DFT results

[DFT-r2SCAN] Fe₂MnO₄ (space group Pmma): energy of formation = -1.7 eV per atom [experimental value: Fe2MnO4 (cubic, Fd-3m): formation enthalpy -1226 kJ/mol (298 K)]
[r2SCAN+rVV10] ZrBr₂ (space group P1̄): calculated band gap = 0.7 eV
[HSE06+D3] hexagonal MnTe: calculated band gap = 1.3 eV [experimental value: band gap 1.27 eV (NiAs type)]
[DFT-r2SCAN] Ni₉LaSi₄ (space group I4/mcm): energy of formation = -0.6 eV per atom
[DFT-r2SCAN] SnRu₂Th (space group Fm3̄m): density = 11.85 g/cm³, energy above competing phases = 106 meV/atom, cohesive energy = 5.85 eV/atom, states at Fermi level = 0.17 per eV per atom
[r2SCAN+rVV10] Nb₄Te₁₇I₄ (space group C2/c): density = 5.85 g/cm³, energy above competing phases = 4 meV/atom, cohesive energy = 3.38 eV/atom
[r2SCAN+U] Fe₉Si₅O₂₀ (space group C2): energy of formation = -2.2 eV per atom
[DFT-HSE06] diopside (CaMgSi2O6) (space group C2/c): net moment = 0.0 μB per atom
[DFT-HSE06] Gd₃RbO₄F₂ (space group P2₁/m): largest atomic moment = 6.89 μB, magnetisation = 0.00 T, lead of parallel spins over the best other order = -2 meV per magnetic atom
[DFT-r2SCAN] HfAc₃As₅ (space group P6₃/m): density = 8.59 g/cm³, energy above competing phases = 14 meV/atom, cohesive energy = 4.93 eV/atom, states at Fermi level = 0.19 per eV per atom
[DD-r2SCANH with spin-orbit coupling] ZnTh2TiP2N8 (space group C2): excess of the least direct gap over the band gap by DD-r2SCANH = 0.05 eV
[r2SCAN+rVV10] CrK₄P₂Br₂ (space group P2/m): energy of formation = -1.1 eV per atom
[r2SCANh] YBS₃ (space group P2₁): calculated band gap = 3.1 eV
[DFT-PBE] CoKF₃ (space group P4/mmm): largest atomic moment = 2.47 μB, magnetisation = 0.00 T [experimental value: ordered moment 3.33 μB (powder, for Co, neutron diffraction)]
[r2SCAN+rVV10] cubic perovskite YbRbF₃: density = 5.69 g/cm³, energy above competing phases = 27 meV/atom, cohesive energy = 4.75 eV/atom
[DFT-HSE06] HfLi₄O₃F₂ (space group Immm): calculated band gap = 6.0 eV
[DFT-r2SCAN] AlLiSi₂O₆ (space group C2/c): density = 3.17 g/cm³, cohesive energy = 6.18 eV/atom [experimental value: density 3.18 g/cm³ (spodumene, specific gravity)]
[r2SCAN+rVV10] La₂O₂Cl (space group P3̄m1): net moment = 0.2 μB per atom
[r2SCAN+U] GaFe₄CoO₈ (space group P2₁): net moment = 0.9 μB per atom
[DFT-r2SCAN] defect chalcopyrite Al₂CdTe₄: net moment = 0.0 μB per atom
[DFT-HSE06] HfBaNa₂Si₂O₈ (space group P3̄): volume = 13 Å³ per atom
[r2SCAN+rVV10] BaSi2O2N2 (space group Cmc21): volume = 13 Å³ per atom [experimental value: BaSi2O2N2 (Pbcn): volume 13.27 Å³/atom (diffraction)]
[DFT-HSE06] TaBr₄ (space group C2/m): calculated band gap = 1.9 eV
[DFT-r2SCAN] Hg3WO6 (space group P42/mnm), no spin: energy of formation = -1.1 eV per atom